Computed values

compound & symmetry & system & functional & result & experiment \\
\hline
InS$_{2}$Sb & R-3m, #166 & - & r²SCAN+rVV10 & net spin moment 0.00 Bohr magnetons per atom & - \\
larnite (C2S) & - & - & r2SCAN meta-GGA & incompressibility 109 GPa & bulk modulus 103 GPa (powder) \\
CaIr$_{3}$Si$_{2}$(011) surface & Imma, #74 & - & r2SCAN meta-GGA & work function φ 3.23 eV & - \\
Tl2Sr2O5 & Cmc21 & - & r2SCAN meta-GGA & enthalpy of formation -1.83 eV/atom & - \\
NdVGe3 & P63/mmc & (10-10) surface & r2SCAN meta-GGA & surface energy σ 1.15 J/m² & - \\
CoIn$_{5}$Y & P4/mmm, #123 & - & r2SCAN meta-GGA & net spin moment 0.00 Bohr magnetons per atom & - \\
Gd2O3 & Ia-3 & - & r2SCAN meta-GGA & incompressibility 142 GPa & bulk modulus 125 GPa (powder, equation of state) \\
La$_{3}$Si$_{4}$Th$_{3}$(013) surface & Amm2, #38 & - & r2SCAN meta-GGA & surface energy σ 1.23 J/m² & - \\